Calculated properties

GeMoO5 [Pmn21] by DFT-PBEsol -> volume 12 Å³/atom
hexagonal close-packed Ti, +0.5% uniaxial strain parallel to [1-100] by DFT-r2SCAN -> volume 17 Å³/atom; vs experimental value: unstrained Ti (P63/mmc): volume 17.64 Å³/atom (diffraction)
Mn2OS [P-4m2] by PET-OMat-S (machine-learned potential) -> volume 18 Å³/atom
ordered Hf0.8Zr0.2N [R-3m], 6 GPa by DFT (LDA) -> volume 11 Å³/atom
Al2GaP2As [Imm2] by GFN1-xTB (tight binding) -> volume 22 Å³/atom
ordered Tl2CTe0.5Se0.25S0.25 [R3m], ε_biax = +2% in the (11-20) plane by PET-OMat-S+D3(BJ) (machine-learned potential) -> volume 26 Å³/atom
SnSiO4 [Cmmm], +3% biaxial strain in the (001) plane by DFT-r2SCAN -> volume 10 Å³/atom
NbTiHfN3 [P-3m1], -1.5% uniaxial strain parallel to [0001] by PET-OMat-S (machine-learned potential) -> volume 11 Å³/atom
Na2O [Fm-3m], -2.4% uniaxial strain parallel to [111] by DFT-PBE -> volume 14 Å³/atom; vs experimental value: unstrained Na2O (Fm-3m): volume 14.25 Å³/atom (diffraction)
DyNiGa3 [Cmcm] by DFT-PBE -> volume 18 Å³/atom
In3Ga2ScN6 [Cm] by PET-MAD-S 1.6 (machine-learned potential) -> volume 14 Å³/atom
Ga2NP [Pm], ε_biax = -2% in the (100) plane by MACE-MPA-0+D3(BJ) (machine-learned potential) -> volume 15 Å³/atom
ordered In0.5Ga0.5Bi [P4/mmm], ε_biax = +4.5% in the (001) plane by DFT-PBE -> volume 30 Å³/atom
L12 Pd3Ti by DFT-PBE -> volume 15 Å³/atom; vs experimental value: volume 13.94 Å³/atom (diffraction)
HfNi3PtSi [P3m1] by SevenNet-l3i5 (machine-learned potential) -> volume 14 Å³/atom
AlB4N4P [R3m] by DFT-PBE -> volume 8 Å³/atom
high quartz (SiO2), -1% uniaxial strain parallel to [11-20] by DFT-PBE -> volume 14 Å³/atom; vs experimental value: unstrained SiO2 (P6222): volume 13.23 Å³/atom (diffraction)
BiInNi2 [Pmn21], +3.6% uniaxial strain parallel to [010] by DFT-PBEsol -> volume 17 Å³/atom
W by DFT-PBE -> volume 16 Å³/atom; vs experimental value: volume 15.85 Å³/atom (diffraction)
C15 CaAl2 [Fd-3m], +2% biaxial strain in the (001) plane by PET-OMAD-S (machine-learned potential) -> volume 21 Å³/atom; vs experimental value: unstrained CaAl2 (Fd-3m): volume 21.49 Å³/atom (diffraction)
A-La2O3 by PET-MAD-S 1.6 (machine-learned potential) -> volume 16 Å³/atom; vs experimental value: La2O3 (Ia-3): volume 18.62 Å³/atom (diffraction)
SnMo3S5Se3 [P3m1], -1% uniaxial strain parallel to [11-20] by GFN1-xTB (tight binding) (remark: doubtful: it relaxed to a cell whose proportions differ from the given one's by over 8%) -> volume 18 Å³/atom
Al4O4TeSe [Cmmm] by DFT-r2SCAN -> volume 13 Å³/atom
C15 Al2Sc [Fd-3m], 9 GPa by PET-OMat-S (machine-learned potential) -> volume 17 Å³/atom